Relaxed structures from a DFT study of interstitial P in CeO2 (Fm-3m)

They can include metastable forms and reference structures, such as a clean host or a free molecule. Learned potentials proposed many of the starting structures, and made any amorphous part.

A periodic cell (Ce20O40P, charge -3), relaxed in r2SCAN with forces of up to 0.17 eV/Å left:
61
Lattice="-2.7188 5.4377 8.1565 8.1565 5.4377 2.7188 -8.1565 5.4377 -2.7188" pbc="T T T"
O -6.797 6.801 -1.406
O -4.092 6.805 -1.357
O -4.073 4.07 -1.325
Ce -2.722 2.72 0.002
Ce -5.43 5.428 -0.001
Ce -2.716 8.157 -0.005
O -1.363 4.07 1.316
O 1.361 4.073 1.312
O -6.698 6.706 1.262
O -4.077 4.069 1.368
O 4.065 4.069 1.361
O -4.034 6.804 1.351
O -1.348 6.806 1.354
O 1.358 6.799 1.399
O 4.084 6.804 1.395
O -4.034 9.506 1.352
O -1.346 9.505 1.355
O 1.361 9.511 1.401
Ce 0.008 2.718 2.671
Ce -2.719 5.444 2.707
Ce 2.728 5.445 2.719
Ce 8.148 5.44 2.716
P -8.157 8.163 2.719
Ce -5.389 8.154 2.721
Ce 0.006 8.158 2.72
Ce -2.717 10.87 2.709
O -1.452 4.175 3.979
O 1.458 4.169 3.98
O 6.794 6.804 4.035
O -1.445 12.15 3.985
O -4.037 6.799 4.077
O -1.342 6.833 4.069
O 1.362 6.83 4.093
O 4.082 6.805 4.087
O -4.04 9.512 4.079
O -1.344 9.489 4.069
O 1.364 9.483 4.097
O -4.114 12.237 4.074
O -9.615 9.607 4.169
O -6.71 9.597 4.166
Ce 0 5.482 5.434
Ce -2.715 8.158 5.427
Ce 2.718 8.152 5.44
Ce 0.001 10.834 5.435
Ce -5.441 10.883 5.439
Ce -2.767 13.594 5.431
O -4.083 6.808 6.786
O -1.365 6.829 6.775
O 1.344 6.824 6.799
O -4.082 9.503 6.782
O -1.364 9.481 6.777
O 1.342 9.477 6.798
O 4.037 9.51 6.793
O -4.12 12.242 6.797
O -1.457 12.139 6.887
O 1.451 12.135 6.89
Ce -0.001 8.154 8.149
Ce -2.729 10.868 8.152
Ce 2.717 10.863 8.161
Ce -0.011 13.593 8.2
O 4.036 9.509 9.515

A periodic cell (Ce20O40P, charge -1), relaxed in r2SCAN with forces of up to 0.19 eV/Å left:
61
Lattice="-2.7188 5.4377 8.1565 8.1565 5.4377 2.7188 -8.1565 5.4377 -2.7188" pbc="T T T"
O -6.795 6.789 -1.405
Ce -2.719 2.704 0.003
Ce -5.439 5.415 -0.027
Ce -0.009 5.421 0.001
Ce -2.684 8.155 -0.039
O -4.084 4.041 1.329
O -1.358 4.055 1.319
O 1.364 4.053 1.334
O -6.697 6.715 1.261
O -4.001 6.752 1.302
O -1.342 6.81 1.333
O 4.075 4.053 1.359
O 1.326 6.758 1.44
O 4.059 6.771 1.427
O -4.006 9.483 1.352
O -1.353 9.53 1.361
O 1.336 9.489 1.406
Ce -5.244 8.06 2.64
Ce 0.03 2.72 2.691
Ce -2.703 5.408 2.683
Ce -0.028 8.196 2.725
Ce -2.708 10.905 2.726
Ce 2.725 5.402 2.75
P -7.877 8.43 2.982
O -6.943 9.357 3.928
O 1.428 4.129 4.009
O -1.426 4.178 3.983
O -1.389 6.898 4.039
O -4.031 6.774 4.059
O 4.084 6.779 4.112
O 6.791 6.802 4.077
O 1.342 6.853 4.088
O -4.123 9.523 4.073
O 1.341 9.508 4.104
O -9.599 9.594 4.14
O -1.392 9.563 4.079
O -4.073 12.233 4.089
O -1.351 12.258 4.076
Ce -0.087 5.632 5.359
Ce -2.754 8.199 5.444
Ce 2.719 8.153 5.437
Ce -5.432 10.898 5.447
Ce -2.72 13.62 5.446
Ce 0.018 10.862 5.457
O -6.795 9.496 6.744
O 1.355 6.742 6.8
O -4.102 6.819 6.79
O -1.392 6.865 6.759
O -4.099 9.525 6.782
O -1.365 9.507 6.779
O 1.348 9.456 6.799
O 4.056 9.493 6.78
O -6.794 12.225 6.774
O -4.112 12.237 6.768
O 1.417 12.129 6.869
O -1.451 12.162 6.886
Ce -2.729 5.452 8.146
Ce -0.004 8.159 8.16
Ce 2.715 10.852 8.153
Ce -0.088 13.499 8.342
O 4.059 9.515 9.506

A periodic cell (Ce20O40P, charge +1), relaxed in r2SCAN with forces of up to 0.22 eV/Å left:
61
Lattice="-2.7188 5.4377 8.1565 8.1565 5.4377 2.7188 -8.1565 5.4377 -2.7188" pbc="T T T"
O -6.824 6.77 -1.405
Ce -2.752 2.701 -0.036
Ce -5.441 5.406 -0.02
Ce -2.684 8.133 -0.03
O -4.084 4.018 1.31
O -1.351 4.011 1.291
O -6.712 6.706 1.267
O -3.97 6.704 1.321
O -1.313 6.775 1.338
O 1.352 4.051 1.446
O 4.066 4.076 1.378
O 1.356 6.76 1.403
O 4.024 6.776 1.416
O -4.083 9.464 1.351
O -1.378 9.497 1.363
O 1.341 9.469 1.389
Ce -0.06 2.622 2.56
Ce -2.672 5.362 2.679
Ce 2.733 5.424 2.75
Ce -5.138 7.95 2.714
Ce -0.026 8.19 2.728
P -7.649 8.685 2.716
Ce -2.735 10.865 2.731
O -6.896 9.415 3.928
O -1.406 4.152 3.981
O 6.758 6.76 4.038
O -1.365 12.248 4.017
O -3.989 6.718 4.098
O 4.058 6.749 4.093
O 1.341 6.783 4.083
O -1.405 6.924 4.054
O -4.111 9.495 4.087
O 1.348 9.49 4.097
O -9.601 9.615 4.143
O -1.376 9.578 4.105
O -4.086 12.213 4.086
O 1.268 3.972 4.223
Ce -0.175 5.764 5.446
Ce 2.718 8.153 5.436
Ce -5.423 10.924 5.45
Ce 0.036 10.898 5.441
Ce -2.69 13.617 5.418
Ce -2.753 8.249 5.475
O -6.821 9.492 6.697
O -4.128 6.822 6.782
O 1.332 6.791 6.825
O -1.438 6.933 6.814
O 1.351 9.482 6.802
O 4.073 9.47 6.774
O -4.109 9.555 6.784
O -1.36 9.581 6.839
O -6.793 12.236 6.79
O -4.073 12.244 6.774
O -1.369 12.26 6.844
O 1.434 12.146 6.884
Ce 0.005 8.2 8.191
Ce 2.715 10.845 8.155
Ce -2.723 10.884 8.152
Ce -0.081 13.506 8.298
O 4.057 9.504 9.497
Ce 5.4 10.856 10.851

A periodic cell (Ce20O40P, charge +3), relaxed in r2SCAN with forces of up to 0.11 eV/Å left:
61
Lattice="-2.7188 5.4377 8.1565 8.1565 5.4377 2.7188 -8.1565 5.4377 -2.7188" pbc="T T T"
O -6.802 7.01 -1.372
O -4.096 4.092 -1.339
O -4.101 6.814 -1.336
Ce -2.76 2.767 -0.064
Ce -5.433 5.405 0.045
Ce 0.037 5.373 0.04
Ce -2.758 8.028 0.051
P 0.283 2.084 0.258
O -0.963 1.347 0.988
O -4.101 4.064 1.333
O -4.092 6.739 1.358
O -1.347 6.727 1.45
O -6.802 6.823 1.352
O 1.355 6.818 1.363
O 4.062 6.824 1.368
O -1.413 9.392 1.397
O -4.089 9.472 1.384
O 1.358 9.483 1.398
O -1.385 4.04 1.469
O 1.474 4.198 1.473
Ce -2.698 5.403 2.746
Ce 2.78 5.469 2.742
Ce -5.423 8.136 2.741
Ce -2.758 10.787 2.749
Ce 0.025 8.075 2.806
Ce 0.028 2.881 2.958
O -1.383 12.242 3.947
O -4.024 6.809 4.029
O 1.447 6.791 4.111
O 4.269 6.786 4.092
O -9.477 9.391 4.062
O -6.782 9.535 4.122
O -4.079 9.505 4.083
O -1.384 9.511 4.074
O 1.36 9.505 4.095
O -4.116 12.182 4.085
O -1.318 4.102 4.175
O 1.372 4.124 4.183
O -1.292 6.801 4.278
Ce -2.764 8.196 5.4
Ce 2.775 8.161 5.43
Ce 0.012 10.861 5.426
Ce -2.733 13.467 5.391
Ce 0.064 5.426 5.505
Ce -5.454 10.872 5.473
O -4.175 6.808 6.665
O 1.277 6.852 6.819
O -4.099 9.534 6.779
O -1.227 9.49 6.767
O 4.147 9.473 6.773
O 1.476 9.568 6.792
O -4.078 12.165 6.849
O -1.356 12.16 6.756
O 1.386 12.245 6.797
O -1.689 6.77 7.182
Ce 2.785 10.92 8.131
Ce -2.778 15.72 8.106
Ce 0.258 8.35 8.186
Ce 0.042 13.52 8.159
O 4.062 9.344 9.459
O 1.456 9.557 9.542

A periodic cell (Ce20O40P, charge +5), relaxed in r2SCAN with forces of up to 0.17 eV/Å left:
61
Lattice="-2.7188 5.4377 8.1565 8.1565 5.4377 2.7188 -8.1565 5.4377 -2.7188" pbc="T T T"
O -6.43 4.677 -1.696
O -6.892 7.023 -1.32
O -4.014 3.99 -1.201
Ce -2.725 2.728 0
Ce -0.082 5.503 0.027
Ce -2.733 8.165 0.104
Ce -5.332 5.274 0.449
O 1.369 4.311 1.311
O -4.047 6.777 1.328
O 4.072 4.013 1.368
O -1.348 4.078 1.375
O -6.779 6.742 1.38
O 1.337 7.09 1.388
O -1.303 9.444 1.361
O -4.051 9.513 1.356
O -4.02 4.018 1.541
O -1.376 6.773 1.506
Ce 7.752 5.335 2.612
Ce 2.728 5.498 2.737
Ce -5.463 8.177 2.697
Ce -2.743 10.904 2.721
Ce -0.079 2.806 2.765
Ce -2.681 5.422 2.831
Ce -0.079 8.056 2.859
O -4.103 6.834 4.02
O 6.727 6.754 4.035
O -9.652 9.411 4.03
O 1.332 9.426 4.031
O 1.364 4.036 4.072
O -1.34 4.108 4.088
O 1.324 6.712 4.083
O 4.041 6.784 4.087
O -4.128 9.522 4.053
O -6.839 9.559 4.131
O -1.415 9.552 4.051
O -4.03 12.193 4.13
O -1.35 12.292 4.051
O -1.375 6.809 4.326
Ce 0.07 5.36 5.42
Ce -2.812 8.263 5.359
Ce -5.397 10.829 5.413
Ce -0.067 10.955 5.367
Ce 2.737 8.066 5.516
Ce -2.753 13.587 5.467
P -8.724 11.521 6.043
O -7.312 11.908 6.482
O -4.007 6.819 6.719
O -1.388 9.471 6.726
O 1.378 9.683 6.71
O 1.471 6.885 6.759
O -4.061 9.553 6.767
O -1.422 12.162 6.806
O 1.325 12.313 6.757
O 4.092 9.535 6.877
O -4.295 12.239 6.89
O -0.948 6.431 7.323
Ce 0.064 8.653 8.054
Ce 2.722 10.951 8.073
Ce 0.021 13.533 8.115
O 3.924 9.501 9.519
O 1.371 12.171 9.47

A periodic cell (Ce20O40P, atomic moments summing to 0.9 μB), relaxed in r2SCAN with forces of up to 0.14 eV/Å left:
61
Lattice="-2.7188 5.4377 8.1565 8.1565 5.4377 2.7188 -8.1565 5.4377 -2.7188" pbc="T T T"
O -6.818 6.764 -1.412
O -4.079 6.803 -1.356
Ce -2.75 2.697 -0.033
Ce -5.446 5.402 -0.025
Ce -2.685 8.14 -0.03
O -4.088 4.028 1.319
O -1.357 4.024 1.296
O -6.705 6.701 1.265
O -3.974 6.705 1.32
O -1.323 6.777 1.342
O 1.351 4.048 1.433
O 4.072 4.071 1.373
O 1.341 6.76 1.408
O 4.033 6.773 1.414
O -4.076 9.46 1.356
O -1.379 9.497 1.362
O 1.331 9.478 1.395
Ce -0.06 2.621 2.559
Ce -2.679 5.364 2.683
Ce 2.732 5.424 2.749
Ce -5.145 7.954 2.715
Ce -0.025 8.193 2.722
P -7.647 8.68 2.717
Ce -2.732 10.868 2.729
O -6.889 9.422 3.93
O -1.413 4.154 3.982
O 6.758 6.757 4.035
O -1.367 12.247 4.026
O -3.992 6.718 4.094
O 1.333 6.792 4.087
O 4.061 6.756 4.102
O -1.4 6.918 4.051
O -4.098 9.491 4.078
O 1.348 9.486 4.097
O -9.61 9.62 4.142
O -1.372 9.574 4.098
O -4.078 12.218 4.081
O 1.271 3.978 4.217
Ce -0.173 5.748 5.444
Ce 2.72 8.153 5.44
Ce -5.425 10.919 5.447
Ce 0.033 10.901 5.439
Ce -2.692 13.618 5.42
Ce -2.752 8.244 5.469
O -6.82 9.497 6.715
O -4.12 6.811 6.778
O 1.323 6.798 6.818
O -1.436 6.925 6.812
O -4.098 9.547 6.788
O 1.353 9.486 6.801
O 4.073 9.473 6.777
O -1.358 9.574 6.831
O -4.072 12.25 6.78
O -1.375 12.255 6.835
O 1.438 12.139 6.881
Ce 0.007 8.198 8.19
Ce 2.718 10.842 8.161
Ce -2.72 10.885 8.151
Ce -0.082 13.511 8.3
O 4.06 9.503 9.5
Ce 5.397 10.857 10.859

A periodic cell (Ce20O40P, charge +2, atomic moments summing to 0.9 μB), relaxed in r2SCAN with forces of up to 0.31 eV/Å left:
61
Lattice="-2.7188 5.4377 8.1565 8.1565 5.4377 2.7188 -8.1565 5.4377 -2.7188" pbc="T T T"
O -6.82 6.759 -1.395
O -4.076 6.801 -1.354
Ce -2.753 2.699 -0.039
Ce -5.444 5.404 -0.02
Ce 0.001 5.446 0.003
Ce -2.679 8.139 -0.033
O -4.085 4.022 1.309
O -1.353 4.007 1.31
O -6.712 6.74 1.301
O -3.962 6.697 1.327
O -1.311 6.77 1.341
O 4.075 4.084 1.376
O 1.359 6.758 1.411
O 4.023 6.772 1.402
O -4.096 9.457 1.353
O -1.382 9.497 1.357
O 1.335 9.472 1.374
O 1.362 4.049 1.457
Ce -0.058 2.605 2.556
Ce -2.66 5.352 2.689
Ce 2.74 5.431 2.745
Ce -5.111 7.946 2.716
Ce -0.029 8.197 2.717
P -7.694 8.67 2.708
Ce -2.73 10.873 2.725
O -6.934 9.39 3.896
O -1.362 4.144 4.024
O 6.764 6.755 4.023
O -1.379 12.239 4.008
O -3.984 6.711 4.097
O 1.343 6.784 4.083
O 4.06 6.752 4.088
O -1.406 6.929 4.051
O -4.125 9.492 4.093
O 1.346 9.502 4.09
O -9.56 9.604 4.103
O -1.384 9.577 4.107
O -4.093 12.212 4.089
O 1.239 3.945 4.246
Ce 2.725 8.159 5.432
Ce 0.027 10.891 5.441
Ce -2.703 13.607 5.418
Ce -0.168 5.81 5.45
Ce -2.758 8.248 5.484
Ce -5.428 10.927 5.46
O -6.824 9.499 6.692
O -4.131 6.818 6.777
O 1.332 6.794 6.833
O -1.442 6.936 6.827
O 1.357 9.496 6.8
O 4.087 9.467 6.767
O -4.109 9.558 6.793
O -1.354 9.577 6.841
O -4.081 12.242 6.77
O 1.429 12.185 6.846
O -1.382 12.25 6.851
Ce 0.011 8.203 8.201
Ce 2.717 10.849 8.15
Ce -0.085 13.507 8.298
O 4.073 9.504 9.491
Ce 5.404 10.851 10.844

A periodic cell (Ce20O40P, charge +2, atomic moments summing to 0.9 μB), relaxed in r2SCAN with forces of up to 0.31 eV/Å left:
61
Lattice="-2.7188 5.4377 8.1565 8.1565 5.4377 2.7188 -8.1565 5.4377 -2.7188" pbc="T T T"
O -6.933 6.856 -1.383
O -4.125 6.668 -1.285
O -3.968 4.178 -1.197
Ce -2.589 2.417 -0.005
P -3.375 5.125 -0.044
Ce -0.063 5.386 0.025
Ce -5.914 5.553 0.037
Ce -2.727 8.149 0.018
O -4.008 4.235 1.151
O -1.372 9.448 1.341
O -4.085 9.505 1.347
O 1.332 9.48 1.344
O -1.369 3.978 1.422
O 4.064 4.013 1.367
O 1.332 4.089 1.397
O -4.153 6.792 1.396
O -1.355 6.775 1.436
O 1.352 6.778 1.37
O -6.961 6.86 1.433
Ce 2.684 5.407 2.727
Ce -5.453 8.14 2.745
Ce -0.027 8.102 2.733
Ce -2.711 10.817 2.725
Ce -0.082 2.78 2.759
Ce -2.683 5.49 2.861
O -4.098 12.224 4.025
O -1.387 4.105 4.135
O 1.347 4.09 4.133
O 6.795 6.67 4.091
O -4.079 6.78 4.107
O -1.352 6.786 4.135
O 1.357 6.785 4.102
O 4.079 6.819 4.068
O -9.508 9.445 4.091
O -4.074 9.504 4.052
O -1.376 9.497 4.093
O 1.3 9.495 4.133
O -1.433 12.224 4.101
O -6.791 9.484 4.175
Ce -5.341 10.885 5.291
Ce 2.664 8.125 5.44
Ce -2.741 13.549 5.44
Ce 0.013 5.416 5.489
Ce -2.707 8.138 5.462
Ce -0.089 10.847 5.513
O 4.054 9.498 6.698
O -4.065 12.209 6.739
O -4.045 6.666 6.784
O -1.336 6.739 6.821
O 1.389 6.782 6.816
O -4.039 9.395 6.761
O -1.377 9.475 6.844
O 1.331 9.471 6.814
O -1.385 12.193 6.84
O 1.329 12.191 6.819
Ce 2.682 10.807 8.118
Ce -2.726 16.21 8.104
Ce -0.032 8.137 8.182
Ce -0.043 13.506 8.15
O 4.054 9.454 9.479
O 1.375 12.211 9.506

A periodic cell (Ce20O40P, charge +2, atomic moments summing to 0.9 μB), relaxed in r2SCAN with forces of up to 0.27 eV/Å left:
61
Lattice="-2.7188 5.4377 8.1565 8.1565 5.4377 2.7188 -8.1565 5.4377 -2.7188" pbc="T T T"
O -6.74 6.803 -1.428
Ce -5.354 5.455 -0.062
Ce -2.733 2.671 -0.023
Ce -2.733 8.239 -0.018
Ce -0.41 5.457 0.105
O -6.74 6.83 1.226
O -4.096 4.084 1.338
O 1.314 4.089 1.314
O -4.096 6.824 1.338
O 1.313 6.823 1.31
O -1.325 9.546 1.332
O 1.417 9.548 1.29
O -4.066 9.562 1.332
O -1.48 4.055 1.403
O -1.476 6.855 1.407
Ce 0.014 2.758 2.664
Ce 2.712 5.458 2.7
Ce -5.409 8.192 2.676
Ce 0.016 8.156 2.667
Ce -2.683 10.891 2.691
Ce -2.799 5.457 2.76
O 1.414 9.522 3.947
O 1.366 4.103 4.034
O 1.363 6.806 4.033
O -9.483 9.485 4.04
O -4.02 9.531 4.047
O -6.756 9.566 4.049
O -4.021 12.257 4.047
O -1.367 4.107 4.067
O -4.073 6.823 4.081
O -1.368 6.808 4.07
O 4.09 6.791 4.055
O 6.828 6.803 4.05
O -1.305 9.522 4.078
O -1.303 12.266 4.078
Ce 0.179 10.892 5.122
Ce 0.01 5.455 5.377
Ce -2.732 8.137 5.39
Ce 2.74 8.16 5.394
Ce -5.371 10.89 5.365
Ce -2.727 13.653 5.391
O 1.424 9.492 6.675
O 1.42 12.301 6.672
O -4.064 6.799 6.762
O 1.401 6.783 6.769
O -1.328 6.866 6.755
O -4.058 9.493 6.765
O 4.084 9.526 6.8
O -6.729 9.557 6.764
O -6.728 12.228 6.762
O -4.061 12.293 6.764
O -1.223 9.715 6.907
O -1.221 12.073 6.905
P -0.594 10.895 7.791
Ce -2.709 5.457 8.113
Ce 2.68 10.896 8.114
Ce 0.104 8.016 8.164
Ce 0.105 13.772 8.165
O 1.38 9.491 9.507
O 4.09 9.552 9.481
O 1.38 12.296 9.508

A periodic cell (Ce20O40P, charge +3), relaxed in r2SCAN with forces of up to 0.16 eV/Å left:
61
Lattice="-2.7188 5.4377 8.1565 8.1565 5.4377 2.7188 -8.1565 5.4377 -2.7188" pbc="T T T"
O -6.811 6.746 -1.416
O -4.1 6.78 -1.35
Ce -2.719 2.686 -0.003
Ce -5.44 5.407 -0.037
Ce 0.001 5.408 0.031
Ce -2.719 8.126 -0.004
O -4.059 4.076 1.316
O -6.722 6.739 1.285
O -1.34 6.779 1.344
O -1.396 9.512 1.337
O 1.329 9.473 1.252
O -1.355 4.023 1.438
O 4.115 4.076 1.375
O -4.016 6.743 1.367
O 1.372 6.746 1.41
O 4.066 6.743 1.419
O -4.156 9.463 1.362
O 1.388 4.036 1.462
Ce 0.004 2.572 2.604
Ce -2.687 5.431 2.69
Ce 2.744 5.429 2.749
Ce -5.327 8.012 2.716
Ce -0.019 8.234 2.65
P -8.155 8.871 2.714
Ce -2.751 10.846 2.717
O -9.321 9.449 3.868
O -7.013 9.456 3.871
O 6.809 6.741 4.01
O -1.375 6.893 4.029
O 1.343 9.532 4.036
O -1.431 12.185 3.999
O -4.025 6.747 4.062
O 4.092 6.781 4.098
O 1.407 6.891 4.061
O -4.187 9.472 4.108
O -1.402 9.536 4.092
O -4.13 12.184 4.09
O -1.141 4.019 4.279
O 1.162 4.008 4.281
Ce -0.001 6.022 5.436
Ce 2.788 8.237 5.418
Ce 0 10.911 5.434
Ce -2.83 13.452 5.435
Ce -2.783 8.234 5.454
Ce -5.47 10.872 5.462
O -6.803 9.461 6.712
O -4.091 6.781 6.772
O -1.405 6.891 6.811
O 1.376 6.895 6.841
O -4.097 9.512 6.833
O -1.343 9.534 6.836
O 1.401 9.537 6.778
O 4.19 9.473 6.764
O -4.139 12.181 6.784
O -1.436 12.178 6.864
O 1.432 12.183 6.872
Ce 0.018 8.235 8.221
Ce 2.754 10.844 8.152
Ce -0.008 13.451 8.263
O 4.156 9.462 9.507
Ce 5.413 10.865 10.837

A periodic cell (Ce39O78P, charge -3), relaxed in r2SCAN:
118
Lattice="-8.1565 5.4377 8.1565 -8.1565 -8.1565 5.4377 8.1565 5.4377 8.1565" pbc="T T T"
O -1.361 -1.375 1.36
Ce -2.71 -0.011 2.712
O -3.98 1.266 3.98
O -4.079 -4.079 4.078
O -4.077 -1.408 4.077
O -1.348 -1.37 4.086
O -1.304 1.355 4.081
O 1.375 1.356 4.084
Ce -5.438 -5.439 5.439
Ce -2.718 -2.728 5.438
Ce -5.437 -0.056 5.438
Ce 0.01 -0.001 5.442
P -5.437 2.72 5.438
Ce -2.659 2.718 5.437
Ce 2.718 2.719 5.437
O -6.789 -6.798 6.809
O -6.794 -4.098 6.795
O -4.081 -4.098 6.796
O -6.797 -1.416 6.795
O -4.078 -1.417 6.794
O -1.359 -1.359 6.783
O -1.304 1.362 6.8
O 1.374 1.366 6.8
O -1.306 4.082 6.794
O 1.373 4.08 6.79
O 4.061 4.081 6.79
O -6.893 1.262 6.889
O -3.983 1.261 6.889
O -6.896 4.171 6.895
O -3.983 4.168 6.893
Ce -8.146 -5.442 8.156
Ce -5.438 -2.728 8.154
Ce -8.166 -0.007 8.166
Ce -2.711 -0.007 8.167
Ce -5.439 2.719 8.213
Ce 0.009 2.723 8.157
O -9.461 -4.082 9.511
O -6.782 -4.086 9.513
O -4.093 -4.086 9.513
O -9.516 -1.36 9.531
O -6.789 -1.372 9.515
O -4.088 -1.372 9.515
O -1.36 -1.36 9.53
O -9.528 1.367 9.526
O -1.349 1.368 9.526
O 1.362 1.378 9.517
O -1.359 4.063 9.515
O 1.368 4.079 9.504
O 4.069 4.079 9.503
O -6.8 1.358 9.564
O -4.078 1.358 9.563
O -6.797 4.075 9.572
O -4.079 4.076 9.572
Ce -8.147 -2.719 10.871
Ce -2.729 -2.718 10.871
Ce -10.875 0.008 10.876
Ce -5.438 -0.001 10.875
Ce -0.001 0.009 10.875
Ce -8.158 2.718 10.884
Ce -2.719 2.718 10.884
Ce 2.719 2.72 10.875
Ce -5.438 5.435 10.884
Ce -0.009 5.428 10.868
O 1.264 6.706 12.139
O -9.504 -1.35 12.226
O -6.795 -1.358 12.216
O -4.081 -1.359 12.215
O -12.234 -1.313 12.237
O -1.371 -1.349 12.226
O -9.517 1.359 12.235
O -6.797 1.358 12.234
O -4.079 1.359 12.235
O -1.359 1.359 12.234
O 1.36 1.36 12.235
O 1.358 4.031 12.233
O -1.371 4.068 12.243
O -4.093 6.794 12.242
O -1.414 6.793 12.237
O -6.795 4.076 12.254
O -4.081 4.076 12.252
Ce -10.867 -2.71 13.601
Ce -5.438 -2.717 13.584
Ce -0.01 -2.709 13.601
Ce -8.157 -0.001 13.586
Ce -2.719 0 13.585
Ce -5.438 2.719 13.595
Ce -0.001 2.71 13.594
Ce -2.729 5.436 13.598
Ce -0.061 8.157 13.595
O -6.797 -1.357 14.897
O -4.079 -1.357 14.897
O -9.527 1.351 14.944
O -6.799 1.36 14.907
O -4.076 1.361 14.906
O -1.348 1.351 14.944
O -1.359 4.079 14.938
O -12.244 -1.361 14.965
O -9.517 -1.345 14.954
O -1.359 -1.345 14.954
O -6.788 4.09 14.954
O -4.087 4.091 14.954
O -4.094 6.804 14.956
O -1.416 6.8 14.958
O -1.416 9.52 14.951
Ce -10.885 -0.005 16.312
Ce -5.437 -0.001 16.257
Ce -8.165 2.725 16.303
Ce -2.71 2.725 16.303
Ce -5.438 5.447 16.315
Ce -2.73 8.16 16.313
O -6.893 1.456 17.58
O -3.982 1.456 17.58
O -9.571 1.356 17.669
O -6.798 4.135 17.675
O -4.079 4.134 17.675
O -4.082 6.816 17.674
Ce -5.438 2.775 19.031
O -6.798 4.126 20.392

A periodic cell (Ce39O78P, charge -1), relaxed in r2SCAN with forces of up to 0.14 eV/Å left:
118
Lattice="-8.1565 5.4377 8.1565 -8.1565 -8.1565 5.4377 8.1565 5.4377 8.1565" pbc="T T T"
O -1.372 -1.382 1.355
Ce -2.717 -0.029 2.69
O -3.971 1.261 3.988
O -1.247 1.302 4.029
O -4.086 -4.114 4.067
O -4.084 -1.409 4.081
O -1.357 -1.393 4.082
O 1.413 1.347 4.059
Ce -2.498 2.609 5.344
Ce -5.431 -5.432 5.429
Ce -2.73 -2.732 5.437
Ce 0.05 -0.044 5.431
Ce 2.727 2.724 5.42
Ce -5.422 -0.013 5.452
P -5.119 3.023 5.682
O -4.217 3.933 6.645
O -6.77 -6.812 6.777
O -6.784 -4.097 6.78
O -4.079 -4.097 6.79
O -6.79 -1.396 6.794
O -4.082 -1.401 6.793
O -1.36 -1.376 6.779
O -1.276 1.328 6.77
O 1.388 1.369 6.78
O -1.39 4.07 6.788
O 1.339 4.077 6.788
O 4.053 4.08 6.79
O -6.871 1.283 6.889
O -4.012 1.269 6.87
O -6.888 4.153 6.871
Ce -8.109 -5.448 8.108
Ce -5.437 -2.726 8.156
Ce -8.18 -0.024 8.156
Ce -2.726 -0.016 8.154
Ce 0.006 2.734 8.158
Ce 2.716 5.435 8.159
Ce -5.535 2.626 8.357
O -9.441 -4.118 9.482
O -6.774 -4.092 9.505
O -4.081 -4.088 9.505
O -9.534 -1.382 9.528
O -6.808 -1.39 9.524
O -4.1 -1.376 9.518
O -1.383 -1.349 9.515
O -9.546 1.346 9.52
O -1.378 1.388 9.504
O 1.346 1.412 9.503
O -4.082 4.072 9.471
O -1.358 4.094 9.513
O 1.355 4.098 9.514
O 4.063 4.082 9.503
O -6.848 1.309 9.604
O -4.112 1.336 9.588
O -6.821 4.047 9.589
Ce -8.152 -2.721 10.867
Ce -2.729 -2.72 10.865
Ce -10.878 -0.001 10.864
Ce -5.444 -0.038 10.914
Ce -0.043 0.053 10.864
Ce -8.194 2.703 10.911
Ce -2.72 2.729 10.876
Ce 2.712 2.729 10.874
Ce -5.424 5.439 10.873
Ce 0.012 5.452 10.886
O -12.242 -1.399 12.225
O -9.517 -1.367 12.238
O -6.803 -1.372 12.244
O -4.088 -1.369 12.228
O -1.38 -1.343 12.214
O 1.327 -1.273 12.202
O -9.53 1.34 12.237
O -4.079 1.355 12.25
O -1.368 1.38 12.219
O 1.352 1.399 12.226
O -6.788 4.065 12.249
O -4.071 4.076 12.202
O -1.357 4.086 12.229
O 1.36 4.101 12.234
O -4.056 6.791 12.226
O -1.343 6.801 12.233
O 1.373 6.813 12.241
O -6.806 1.347 12.258
Ce -10.856 -2.706 13.601
Ce -0.018 -2.717 13.584
Ce -8.153 -0.005 13.601
Ce -2.716 -0.003 13.588
Ce -5.432 2.707 13.591
Ce 0.008 2.728 13.588
Ce -2.711 5.441 13.586
Ce -0.009 8.178 13.609
O -12.219 -1.368 14.944
O -9.518 -1.37 14.947
O -4.084 -1.354 14.913
O -1.352 -1.358 14.93
O -9.523 1.342 14.945
O -6.791 1.35 14.927
O -4.074 1.357 14.932
O -1.342 1.353 14.928
O -6.782 4.079 14.939
O -4.076 4.091 14.922
O -1.358 4.075 14.941
O -4.076 6.807 14.936
O -1.389 6.805 14.946
O -1.401 9.52 14.946
O -6.798 -1.356 14.958
Ce -10.871 -0.003 16.315
Ce -5.427 0.008 16.284
Ce -8.181 2.721 16.29
Ce -2.721 2.712 16.294
Ce -5.434 5.484 16.27
Ce -2.727 8.155 16.306
O -4.021 1.414 17.606
O -6.884 1.466 17.59
O -4.111 4.148 17.636
O -6.848 4.191 17.626
O -9.552 1.356 17.674
O -4.094 6.824 17.662
Ce -5.545 2.934 18.937
